Simulation summary

Task: estimate the PBEsol result for TiFe5 (F-43m) (at 5 gigapascals) (remark: without LO-TO splitting).
Answer: highest-frequency Γ mode without LO–TO splitting 471 1/cm

Task: estimate the rev-vdW-DF2 result for SiI4 (I-42m).
Answer: mean atomic volume 44 Å³ per atom
As measured, SiI4 (Pa-3) has a volume of 42.98 Å³/atom (diffraction).

Q: What does r2SCAN+SOC give for ScZrPd6 (P4/mmm)?
A: The calculated Eg is 0.0 eV.

Q: What does rVV10 give for MnS2 (R-3m) (+1.2% (0001) biaxial strain)?
A: The minimum optical phonon frequency ω_min at the Γ point (imaginary modes negative) is 241.3 1/cm.

Task: estimate the HSE06 result for antiperovskite Mn3CuN (remark: not the ground state).
Answer: E_f -0.2 eV/atom

Task: estimate the MACE-MPA-0 (machine-learned potential) result for Mo2AlRh (I4/mmm) (remark: without LO-TO splitting).
Answer: highest-frequency Γ mode without LO–TO splitting 233 1/cm

Task: estimate the LDA result for KNa2As (Fm-3m).
Answer: hole conductivity effective mass (directional harmonic mean) 0.203 mₑ, modulus of rigidity (Hill average) 16.80 GPa, Young's modulus (Voigt–Reuss–Hill average) 41.55 GPa, elastic constant C11 43.38 GPa and elastic constant C12 17.81 GPa

Q: What does rVV10 give for ZrWNb2N4 (P3m1)?
A: The N(E) within ~0.2 eV of EF is 0.430 states/eV per atom.

Q: What does HSE06 give for MgCdSn2P2As2 (P1)?
A: The density is 4.580 g/cm^3, the mean distance to the closest neighbouring atom is 2.554 angstrom, the lattice constant a is 6.019 angstrom, the cell parameter along the b axis is 6.019 angstrom, the unit-cell edge length c is 7.226 angstrom and the average distance between Mg and its 4 nearest neighbours is 2.584 angstrom.

Q: What does r2SCAN+rVV10 give for MgScZnNi (F-43m)?
A: The mean atomic volume is 16 Å³ per atom.

Q: What does HSE06 give for LiTaN2 (I-42d)?
A: The compression modulus is 80 GPa.

Q: What does HSE06+D3(BJ) give for In2Ga2Se2STe (Cm)?
A: The mean atomic volume is 26 Å³ per atom.

Task: estimate the HSE06 result for Ba3Pd3Zn3GaSi2 (Cm).
Answer: E_f -0.6 eV/atom

Q: What does vdW-DF-cx give for α-Pt2Si?
A: The N(E) within ~0.4 eV of EF is 0.273 states/eV per atom.

Q: What does HSE06 give for Y3CoAl3Sn2 (P-62m)?
A: The mean atomic volume is 21 Å³ per atom.

Task: estimate the SevenNet-l3i5 (machine-learned potential) result for Sr2AgAuNi2Si4 (C222).
Answer: mean atomic volume 19 Å³ per atom